DFT results

| Crystal | Symmetry | Case | Method | Volume per atom [Å³/atom] | measured |
|---|---|---|---|---|---|
| ordered Ga0.5Al0.5N | P3m1, trigonal | - | DFT (PBEsol) | 11 | - |
| CsCl-type MgRh | Pm-3m, cubic | - | DFT (r2SCAN) | 15 | volume = 14.88 Å³/atom (diffraction) |
| Ga2AlP3 | I-4m2, tetragonal | - | r²SCAN+D3(BJ) | 20 | - |
| half-Heusler ScAuSn | - | pressure: 0.5 GPa | optB88-vdW | 23 | ScAuSn (F-43m) at ambient pressure: volume = 22.04 Å³/atom (diffraction) |
| ordered Ge0.5Si0.5C | P-4m2, tetragonal | - | DFT (PBEsol) | 11 | - |
| Pt7Cu | Fm-3m, cubic | - | DFT (r2SCAN) | 15 | volume = 14.77 Å³/atom (diffraction) |
| wurtzite Si0.5Ge0.5 | - | +2.4% isotropic strain within the (0001) plane | DFT (PBE) | 23 | - |
| graphite (C) | P6_3/mmc, hexagonal | +0.5% isotropic strain within the (0001) plane | GFN1-xTB (tight binding) | 9 | unstrained C (P63/mmc): volume = 8.82 Å³/atom (diffraction) |